{"compound": "TiMo₂SnS₈", "space_group": "C2/m", "method": "PBEsol", "N(E) within ~0.4 eV of E_F [states/eV per atom]": 0.466}
{"compound": "rock salt columbium carbide", "measured": "formation enthalpy = -0.7157 eV/atom (cubic, 298 K)", "method": "PBE", "E_form [eV/atom]": -0.62}
{"compound": "Ba₂ZrSnO₆", "space_group": "P4/mmm", "measured": "BaZr0.5Sn0.5O3 (alloy, Pm-3m): band gap = 4.2 eV (UV-vis diffuse reflectance at room temperature)", "method": "GW (G0W0 from PBE)", "calculated bandgap [eV]": 3.44}
{"compound": "B₆O (hexaboron monoxide)", "space_group": "R-3m", "measured": "a = 5.386, c = 12.319 Å (diffraction), density = 2.64 g/cm³ (B4C type, powder)", "method": "r2SCAN", "cell length a [angstrom]": 5.377, "unit cell dimension c [angstrom]": 12.28, "ρ [g/cm^3]": 2.620, "average nearest-neighbor distance [angstrom]": 1.577, "minimum distance from O to its nearest neighbors [angstrom]": 1.491, "distance from O to its farthest first-shell neighbor [angstrom]": 1.491}
{"compound": "LiFePO₄ (lithium iron(II) phosphate)", "space_group": "R-3", "measured": "LiFePO4 (olivine, Pnma): bulk modulus = 99 GPa (powder, 300 K, equation of state from X-ray diffraction)", "method": "PET-OMat-S (machine-learned potential)", "remark": "not the ground state", "compression modulus [GPa]": 77}
{"compound": "BiSb3Se4Te2", "space_group": "Pm", "system": "-1.5% biaxial strain in the (001) plane", "method": "PBE+D3", "atomic volume [Å³/atom]": 29.8}
{"compound": "Zn5S3Se2", "space_group": "R3m", "method": "r2SCAN", "remark": "doubtful: it includes the strain energy of another functional's geometry", "E_form [eV/atom]": -0.92}
{"compound": "VAsO₅ (vanadium(V) oxide arsenate)", "space_group": "P2₁/c", "measured": "volume = 11.92 Å³/atom (298 K, diffraction)", "method": "PBE+U", "atomic volume [Å³/atom]": 13.9}
{"compound": "BiPO₄ (bismuth orthophosphate)", "space_group": "Cmcm", "system": "at 6 GPa", "measured": "BiPO4 (phase not stated) at ambient pressure: band gap = 3.85 eV", "method": "PW91", "calculated bandgap [eV]": 3.96}
{"compound": "GaVC₂", "space_group": "P3m1", "system": "+3.6% biaxial strain in the (0001) plane", "method": "PBEsol", "calculated bandgap [eV]": 0.00}
{"compound": "YSc₂InN₄", "space_group": "I-4m2", "system": "+2% biaxial strain in the (001) plane", "method": "PBE", "frequency of the lowest Γ-point optical mode (negative values denote imaginary frequencies) [cm-1]": 44.02}
{"compound": "SiGe", "space_group": "Pmma", "method": "GFN1-xTB (tight binding)", "compression modulus [GPa]": 77}
{"compound": "In₂PSb", "space_group": "R3m", "system": "at 4 GPa", "method": "PBEsol", "atomic volume [Å³/atom]": 27.7}
{"compound": "Pr₂NiTiO₆", "space_group": "Fm-3m", "system": "at 12 GPa", "method": "RPBE+U", "calculated bandgap [eV]": 0.00}
{"compound": "LiAgTa₂O₆", "space_group": "R3", "method": "SevenNet-l3i5 (machine-learned potential)", "compression modulus [GPa]": 106}
{"compound": "rock salt tin monophosphide", "space_group": "Fm-3m", "system": "+3% uniaxial strain along [001]", "method": "PBE+D3(BJ)", "remark": "without LO-TO splitting", "highest-frequency Γ mode without LO–TO splitting [cm-1]": 156}